Task: estimate the DFT-r2SCAN result for thulium(III) sulfide (Tm$_2$S$_3$) in Pnma, No. 62.
Answer: modulus of elasticity in shear 48.5 GPa, modulus of elasticity 123 GPa, Poisson ratio 0.27, density 7.00 g/cm³, bulk modulus of elasticity 88.1 GPa and universal anisotropic index 0.28
When it is measured, the density is 6.83 g/cm³ (III, Sb2S3 type, single crystal, directly measured density).

Q: What does r2SCAN with spin–orbit coupling give for half-Heusler LiAlSn in F-43m?
A: The split-off energy Δ$_{so}$ is 0.47 eV, the valence-band spin splitting is 0.00 meV and the conduction-band spin splitting Δ$_c$ is 0.00 meV.

Task: estimate the r2SCAN+U shifted to the HSE06 gap result for LiInCr$_4$O$_8$ in F$\bar{4}$3m, No. 216.
Answer: direct optical absorption onset E$_{onset}$ at 10 μm⁻¹ 4.67 eV, 589 nm absorption coefficient due to k-conserving transitions 0.00 per μm and photovoltaic efficiency limit of a 0.5 μm film from direct optical transitions 0.0 %

Q: What does DFT-r2SCAN give for YAg$_3$Zn in P2$_1$/m, No. 11?
A: The V/N is 19.4 Å^3/atom.

Q: What does DFT-r2SCAN give for InTaF$_6$ in Fm$\bar{3}$m, No. 225?
A: The average partial charge on indium by Bader partitioning is 1.01 e, the average partial charge on tantalum by Bader partitioning is 3.29 e and the average partial charge on fluorine by Bader partitioning is -0.72 e.

Q: What does DFT-r2SCAN give for TiPd2Au in Pmmn?
A: The σ$_{abs}$/V for a small spherical nanoparticle in water at λ = 400–700 nm is 9.4 μm²/μm³ and the σ$_{abs}$/V for a small spherical nanoparticle in water at λ = 700–1350 nm is 3.5 μm²/μm³.

Q: What does DFT-r2SCAN give for KGaW$_2$O$_8$ in P$\bar{3}$m1, No. 164?
A: The formation energy from the elements is -2.28 eV/atom.

Task: estimate the r2SCAN+rVV10 result for SnTa$_2$Te$_4$ in P2$_1$/c, No. 14.
Answer: average partial charge on tin by Bader partitioning 0.05 e, average partial charge on tantalum by Bader partitioning 1.13 e and average partial charge on tellurium by Bader partitioning -0.58 e

Task: estimate the DFT-r2SCAN result for Ni in Fm-3m.
Answer: plasma frequency 7.81 eV, v$_F$,rms 4.61 ×10⁵ m/s, bulk resistivity × electron mean free path 4.44 ×10⁻¹⁶ Ω m² and degree of transport spin polarisation 15 %
In the lab, it shows a plasma energy of 4.9 eV. In the lab, Ni (Fm-3m) shows a product of resistivity and mean free path of 18.3 10⁻¹⁶ Ω m² (film, 295 K, by Fuchs' model, Fuchs-Sondheimer fit of resistivity against thickness).

Q: What does r2SCAN+rVV10 give for Cs3Tl3PbI8 in R-3m?
A: The V/N is 50.8 Å^3/atom.

Task: estimate the r2SCAN+U result for TlPu2Br6 in P-31m.
Answer: distance to the convex hull 11 meV atom⁻¹ and density 5.47 g/cm³

Task: estimate the DFT-r2SCAN result for Ni$_5$Zn$_3$ in Cmmm, No. 65.
Answer: Ni 3d PDOS at E$_F$ (states/eV/Ni atom) 0.84 and Zn 3d PDOS at E$_F$ (states/eV/Zn atom) 0.018